First-principles data

| Crystal | Space group | measured | Functional | Formation enthalpy [eV atom⁻¹] |
|---|---|---|---|---|
| FeNa2O4 | Cmcm | FeNa2O4 (phase not stated): formation enthalpy = -251 kcal/mol | r2SCAN+U+rVV10 | -1.29 |
| CaZr2O5 | C2/c | - | DFT-r2SCAN | -3.54 |
| WZr15N16 | P-6m2 | - | DFT-r2SCAN | -1.82 |
| 2H-TaS2 | - | formation enthalpy = -354 kJ/mol, or -1.223 eV/atom (powder, Kubaschewski's thermochemical tables) | r2SCAN+rVV10 | -1.21 |
| Bi2W6Ta7Na | P4/mmm | - | DFT-r2SCAN | -0.05 |
| In2Sr3O5Cl2 | Cmc21 | - | r2SCAN+rVV10 | -2.57 |
| TaCuO3 | R-3c | - | r2SCAN+rVV10 | -2.28 |
| LaCu2In | Fm-3m | - | DFT-PBEsol | -0.26 |
| Sn6Cu2Ni4Zr5NaCs | P3m1 | - | r2SCAN+rVV10 | -0.56 |
| Ag3Al2Si3BO12 | Cc | - | DFT-HSE06 | -2.29 |
| Tc24Ti22Sc4Ba | P4/mmm | - | DFT-PBEsol | -0.41 |
| Lu2(CN2)3 | C2/m | - | DFT-r2SCAN | -0.90 |
| Au2Ta4C3 | P-3m1 | - | DFT-r2SCAN | -0.56 |
| TlSe-type InTlSe2 | - | - | r2SCAN+rVV10 | -0.67 |
| Al2Cd2O5 | Ima2 | - | DFT-r2SCAN | -2.33 |
| Au5Cu | Imm2 | - | DFT-r2SCAN | 0.03 |
| Pb26CsSe26Br | R3m | - | HSEsol | -0.62 |
| G-phase Ni16Sc6Ge7 | - | - | DFT-r2SCAN | -0.60 |
| HfCuKSe3 | Pnma | - | DFT-r2SCAN | -1.30 |
| Mn3Fe3OsN7 | R3 | - | DFT-r2SCAN | -0.18 |
| Ag11V4O16 | P-1 | - | DFT-r2SCAN | -1.28 |
| Bi2Ca5SrBaSiO6 | Fmm2 | - | DFT-r2SCAN | -2.58 |
| SnOs2Zr3LaBaS | I4/mmm | - | DFT-r2SCAN | -1.03 |
| ScHfAu2 | Fm-3m | - | DFT-r2SCAN | -0.63 |